First-principles data

* rhombohedral ordered In₀.₂Ga₀.₈N [R3m]: PET-OMat-S (machine-learned potential) (remark: without LO-TO splitting) highest zone-center phonon frequency 689 cm-1
* AgGaTe2 [I-42d]: DFT-LDA volume 29 Å³/atom; vs experimental value: volume 29.51 Å³/atom (diffraction)